Calculated properties

* Rb2O (R-3m): PBE volume per atom 34.6 Å3/atom; vs experimental value: Rb2O (Fm-3m): volume 25.52 Å³/atom (diffraction)
* Ta3GeSi5 (C2), (001) surface, 19.8 Å film: PBEsol avg. NN distance r_NN 2.571 Å, film thickness t from the outermost nuclear positions 17.88 Å, minimum interatomic distance 2.530 Å
* Al4P3As (Cm): PET-MAD-S 1.6 (machine-learned potential) ΔH_f -0.70 eV per atom
* α-Ga2O3, (0001) surface plane, thickness t = 9.0 Å: PBEsol surface energy γ 1.11 J/m^2
* W2MoSi5Ge (C2): LDA theoretical density 9.383 g/cm³, avg. NN distance r_NN 2.546 Å, unit-cell parameter a 4.585 Å, lattice parameter b 7.934 Å, cell length c 6.585 Å, lattice parameter β (conventional cell) 90.26 deg
* CuPt-ordered InAlP2 (R3m), (11-20) surface, 8.1 Å film: PBE avg. NN distance r_NN 2.405 Å, film thickness t from the outermost nuclear positions 6.821 Å, minimum interatomic distance 2.344 Å
* W4Se5Te3 (Pm), V substituting for W (site 2 of 4), 1 in 8: rVV10 energy of substitution -0.48 eV
* WSTe (P-6m2), point defect v_W⁰ (next to 6 Te), supercell of 36 atoms: r2SCAN (remark: doubtful) total spin magnetic moment of the cell 0.373 Bohr magnetons, largest local spin magnetic moment μ_spin 0.046 Bohr magnetons
* arsenopyrite (FeAsS), (001) surface plane, thickness t = 7.9 Å: PBEsol (remark: doubtful) calculated bandgap 0.00 eV; vs experimental value: bulk FeAsS (P21/c): band gap 0.78 eV
* CdZnSnO4 (Pmc2_1), point defect N_O (site 1 of 4), doped with 6.25% nitrogen: PBE unit-cell parameter a 3.313 Å, lattice parameter b 5.295 Å, cell length c 10.96 Å, average distance from the dopant site to its 3 nearest neighbors 2.149 Å, relative change in mean atomic volume 1.921 %
* CdI2-type VTe2, 2D sheet, 5 layers thick: optB86b-vdW electronic DOS in a window of about ±0.2 eV centered on the Fermi energy 0.729 states/eV per atom, spin polarization around the Fermi energy -4.36 %, largest local spin magnetic moment μ_spin 0.588 Bohr magnetons
* MgCd2Hg2S2Te3 (Cm): PBE+D3(BJ) (remark: doubtful: it includes the strain energy of another functional's geometry) ΔH_f -0.43 eV per atom
* Ge2SSe (P2_1/m): LDA (remark: doubtful: it includes the strain energy of another functional's geometry) ΔH_f -0.33 eV per atom
* GeSi2N4 (P2_1/m), point defect v_Si⁰ (site 1 of 2), supercell of 28 atoms: PBEsol total spin magnetic moment of the cell 4 Bohr magnetons, largest local spin magnetic moment μ_spin 0.656 Bohr magnetons
* ZrVAs2Cl2 (Pm): PBE+D3(BJ) electronic DOS in a window of about ±0.2 eV centered on the Fermi energy 0.521 states/eV per atom, spin polarization around the Fermi energy 66.34 %, largest local spin magnetic moment μ_spin 0.969 Bohr magnetons
* AgO4I (I-42m), (100) surface plane, thickness t = 5.2 Å: r2SCAN ionisation energy 7.10 eV
* YAgTe2 (P-42_1m), (100) surface plane, thickness t = 13.8 Å: PBEsol avg. NN distance r_NN 2.816 Å, film thickness t from the outermost nuclear positions 13.89 Å, minimum interatomic distance 2.684 Å
* TiSi (Cmmm), (100) surface plane, thickness t = 5.4 Å: LDA WF 4.18 eV
* Bi2O2Se (I4/mmm), (101) surface plane, thickness t = 3.7 Å: HSE06@PBE calculated min. direct gap 2.804 eV
* Cd2Mg3Hg5S8TeSe (Pm): MACE-MPA-0 (machine-learned potential) volume per atom 27.2 Å3/atom
* ScInN2 (P3m1), point defect O_N (site 4 of 6), 1 out of 18: MACE-MPA-0 (machine-learned potential) energy of substitution -2.84 eV
* TaNbP2 (Pmm2): PBE (remark: doubtful: it includes the strain energy of another functional's geometry) ΔH_f -1.01 eV per atom
* Hf4Ta2In5 (C2/c): PBE theoretical density 11.43 g/cm³, avg. NN distance r_NN 2.937 Å, unit-cell parameter a 9.670 Å, lattice parameter b 16.92 Å, cell length c 5.857 Å, lattice parameter β (conventional cell) 90.38 deg
* corundum-type In2O3, (0001) surface plane, thickness t = 4.9 Å: PBE+D3(BJ) electron affinity χ 4.31 eV; vs experimental value: In2O3 (Ia-3): electron affinity 4.45 eV
* gamma-TeO2, (010) surface plane, thickness t = 10.2 Å: PBE avg. NN distance r_NN 1.887 Å, film thickness t from the outermost nuclear positions 9.491 Å, minimum interatomic distance 1.809 Å
* InGa3Al2N6 (Cm), Ge substituting for Ga (site 3 of 3), 11.1% Ge: PBE unit-cell parameter a 12.03 Å, lattice parameter b 3.243 Å, cell length c 7.732 Å, average distance from the dopant site to its 4 nearest neighbors 1.927 Å, relative change in mean atomic volume 0.845 %
* Zn3SeTe2 (C222): HSE06@PBE calculated bandgap 1.99 eV
* Pb4SnS5 (R-3m), (11-20) surface plane, thickness t = 8.4 Å: PBE electron affinity χ 3.26 eV
* WMoS4 (C2/m), 2D sheet, 4 layers thick: HSE06@PBE electron affinity χ 3.90 eV
* YSc5N6 (P-3m1): LAK electronic DOS in a window of about ±0.4 eV centered on the Fermi energy 0.008 states/eV per atom
* InAlSbBi (R3m), point defect v_Sb⁰, 28-atom cell, chemical potentials of the pure elements: r2SCAN (remark: doubtful: it includes the strain energy of another functional's geometry) ΔE_f 2.85 eV
* Ge9Sn2Si (Cm): GFN1-xTB (tight binding) G_VRH 30.46 GPa, E_VRH 79.64 GPa, ω_max(Γ) of the simulation cell 347.9 1/cm, mixing enthalpy with respect to Cm Ge3Si and Cm Ge3Sn -11.85 meV per atom, ν_H 0.307, calculated Vickers hardness (empirical relation) 4.600 GPa